First-principles data

## cubic Ti-W compound Ti3W in Pm-3n, #223
PBEsol+DMFT results
theoretical band gap: 0.0 eV

## hexagonal titanium(II) selenide (TiSe) in P-6m2, #187, constrained to the TiS lattice
r2SCAN+rVV10 results
electronic density of states near the Fermi level (within about 0.2 eV): 0.159 states/eV per atom
avg. Fermi velocity v_F: 2.561 10⁵ m/s

## trigonal Bi4Sb2S3 in P-3m1, #164, (0001)-plane biaxial strain: +2.25%, cell clamped out of plane
PET-OMat-S+D3(BJ) (machine-learned potential) results
remark: without LO-TO splitting
highest phonon wavenumber at q = 0 (without LO–TO splitting): 207 cm^-1

## rock-salt gallium monophosphide in Fm-3m, #225
r2SCAN+SOC results
electronic density of states near the Fermi level (within about 0.4 eV): 0.448 states/eV per atom

## hcp Fe in P63/mmc, -0.75% biaxial strain in the (11-20) plane
DFT-r2SCAN results
volume per atom: 10 A^3/atom
observed: unstrained Fe (Im-3m): volume 11.73 Å³/atom (diffraction)

## monoclinic BaSrH3Cl in C2/m, #12
DFT-PBEsol results
volume per atom: 18 A^3/atom

## cubic Ba2CdSeO6 in Fm-3m, #225
DFT-HSE06 results
formation energy: -1.8 eV per atom

## rhombohedral rhenium diboride (ReB2) in R-3m, #166, (10-10)-plane biaxial strain: +1.6%, cell clamped out of plane
DFT-r2SCAN results
wavenumber of the lowest-lying optical phonon at the Brillouin zone centre (negative if imaginary): 78.22 cm^-1

## trigonal MgZn7SSe7 in P3m1, #156
EV93 results
conduction-band effective mass: 0.17 m_0

## rhombohedral BaCaBiBr (barium calcium bismuth bromide) in R-3m, #166
DFT-PBEsol results
conduction-band effective mass: 0.64 m_0

## Zr2Te in P63/mmc, on the lattice of Zr2Se
DFT-HSE06 results
remark: without LO-TO splitting
highest phonon wavenumber at q = 0 (without LO–TO splitting): 296 cm^-1

## rhombohedral Ga2Sc2AlN5 (gallium scandium aluminum nitride) in R3m, #160
DFT-PBEsol results
volume per atom: 10 A^3/atom